First-principles data

We ran HSE06 on Sr2CAs2ClBr (Cm, no. 8) (uniaxial ε_[010] = -1.5%, ε⊥ = 0) and found that its calculated band gap Eg is 1.79 eV.

When Mg4SbAs7 (P1) is calculated with PBEsol, the B0 is 43 GPa.

We ran r²SCAN on AuV (P4/nmm, no. 129) (under 16 GPa pressure) and found that its V/N is 14.4 Å3/atom.

We ran HSE06 on Au2SiS3 (Cc, no. 9) and found that its calculated band gap Eg is 2.71 eV.

We ran PBEsol on Ca4SbAs (P4/mmm, no. 123) and found that its ΔHf is -0.88 eV per atom.

In the lab, AgSbF6 (Ia-3) at ambient pressure shows a volume of 14.93 Å³/atom (diffraction). We ran r²SCAN on AgSbF6 (R-3, no. 148) (under 6 GPa pressure) and found that its V/N is 13.1 Å3/atom.

We ran r²SCAN on Sn3SeTe2 (P-3m1, no. 164) (in the Pb3SeTe2 lattice) and found that its ⟨dNN⟩ is 3.187 Å and its avg. NN distance at the Sn site (6 neighbors) is 3.209 Å.

We ran LDA (VWN) on Ni6VTa (Cmmm, no. 65) (under uniaxial strain of +2% in the [100] direction) and found that its electronic density of states near the Fermi level (within about 0.2 eV) is 0.562 states/eV per atom.

When Cd3MgS3Se (P3m1, no. 156) ((0001) biaxial strain, ε = +1.2%) is calculated with AM05, the E_strained − E_unstrained is 1.961 meV atom⁻¹ and the average in-plane stress (σxx + σyy)/2 (tensile > 0) is 1.068 GPa.

We ran r²SCAN+rVV10 on Sn2STe (Pmn21, no. 31) and found that its lowest q = 0 optical phonon frequency ν_opt (minus sign if imaginary) is 31.77 cm⁻¹.

When LaSb2B2N (I4/mmm) is calculated with r²SCAN-L, the electronic density of states near the Fermi level (within about 0.2 eV) is 0.314 states/eV per atom.

When SrBaS2O6 (R-3, no. 148) is calculated with rMS-RPBEl, the calculated band gap Eg is 5.01 eV.

When InCu3Y2 (Cm, no. 8) is calculated with AM05, the electronic density of states near the Fermi level (within about 0.2 eV) is 0.614 states/eV per atom.

Experiment gives Li2O (Fm-3m) a band gap of 8.0 eV. We ran MS-PBEl on Li2O (Fm-3m) and found that its calculated band gap Eg is 5.47 eV.

We ran PBEsol on AlGa2P2As (P-3m1, no. 164) (under 4.5 GPa pressure) and found that its a is 3.548 Å, its c lattice constant is 8.986 Å, its density ρ is 5.141 g/cm³, its ⟨dNN⟩ is 2.512 Å, its minimum first-shell distance around Ga is 2.485 Å and its longest Ga bond length in the first coordination shell is 2.632 Å.

We ran r²SCAN on Ga7P3Bi2Sb2 (R3m, no. 160) (in the In7P3Bi2Sb2 lattice) and found that its ⟨dNN⟩ is 2.643 Å and its avg. NN distance at the Ga site (4 neighbors) is 2.748 Å.

When PTeS2 (P1, no. 1) is calculated with rVV10, the ΔHf is -0.10 eV per atom.

When NbIr2 (Cmcm) is calculated with rSCAN (remark: doubtful: it includes the strain energy of another functional's geometry), the ΔHf is -0.47 eV per atom.

We ran HSE06 on Al3CuZr3Ge2 (P-62m, no. 189) and found that its calculated band gap Eg is 0.00 eV.

When Ru3As2 (P-3m1) (on the lattice of Ru3P2) is calculated with rSCAN, the electronic density of states near the Fermi level (within about 0.2 eV) is 0.466 states/eV per atom.

We ran PET-OMAD-S (machine-learned potential) on NbW3Si8 (P4/mmm, no. 123) and found that its elastic constant C44 is 159.7 GPa, its ν_VRH is 0.195, its aggregate compressional wave velocity VP is 6.757 km/s, its aggregate shear-wave velocity VS is 4.158 km/s and its Debye temperature derived from elastic moduli is 571.9 K.

When In3Nb2HfTi6 (Cmmm, no. 65) ((001) biaxial strain, ε = +2.4%) is calculated with HSE06, the V/N is 19.1 Å3/atom.

We ran r²SCAN on CaLu2SnO6 (R3) (remark: without LO-TO splitting) and found that its highest optical phonon frequency at Γ is 618 cm⁻¹.

When LaAlBr6 (Fm-3m) is calculated with PBEsol, the V/N is 38.7 Å3/atom.